DFT results

DFT (PBE) predicts that ordered InGa0.5Al0.5Se3 [R3] (-1% strain applied along the [11-20] axis) has an energy relative to the unstrained cell of 0.501 meV/atom and a uniaxial stress, positive in tension of -0.645 GPa.

r2SCAN meta-GGA predicts that barium cobalt tantalate (Ba3CoTa2O9) [C2/m] has a largest spin moment on one atom of 2.700 μB.

rVV10 predicts that InBN2 [P-6m2] has a formation energy of 1.1 eV/atom.

DFT (PBEsol) predicts that As2 La1 Ru3 [P6/mmm] (-0.8% (0001) biaxial strain) has a strain normal to the (0001) plane of 0.665 %.

DFT (PBEsol) gives alpha-BIBO [C2] a volume of 12 Å³/atom. In experiments on it, the volume is 11.13 Å³/atom (diffraction).

GW (G0W0 from PBE) predicts that HfNiGe [F-43m] (+2% biaxial strain in the (001) plane, other dimensions held) has a theoretical band gap of 1.0 eV.

DFT (PBE) gives Al1 Ga1 In1 Sc1 Se6 [R3] a mean electron effective mass of 0.28 m_e.

DFT (PBEsol) gives ordered Sc0.8In0.2N [R-3m] a mean electron effective mass of 0.36 m_e.

DFT (PBE) gives half-Heusler MnPtSn [F-43m] (+1% biaxial strain in the (111) plane) a theoretical band gap of 0.0 eV.

DFT (PBEsol) predicts that TiTa2V5C4 [P3m1] has a density of 8.420 g/cm³, a mean distance to the nearest neighbour of 2.057 Å, a lattice constant a of 2.956 Å, a lattice constant c of 18.56 Å and a mean distance from the V site to its 3 nearest neighbours of 2.029 Å.

DFT-LDA predicts that Ge1 S1 Se1 [P3m1] has a bulk modulus of 41 GPa.

DFT-LDA predicts that Cu1 O2 Sn1 [I4mm] has a volume of 15 Å³/atom.